DFT results

Q: What does PET-OMAD-S (machine-learned potential) give for tetragonal Ir2Cu (space group I4/mmm)?
A: The volume is 13.4 Å^3/atom.

Q: What does SevenNet-l3i5 (machine-learned potential) give for tetragonal LaAgO (space group P4/nmm)?
A: The volume is 22.6 Å^3/atom.

Q: What does HSE06 hybrid DFT give for orthorhombic barium carbonate (space group Imm2)?
A: The volume is 16.2 Å^3/atom.
Measurements on BaCO3 (Pnma) find a volume of 15.23 Å³/atom (diffraction).

Task: estimate the HSE06 hybrid DFT result for tetragonal Ba2HfSe4 (space group I4/mmm).
Answer: volume 31.2 Å^3/atom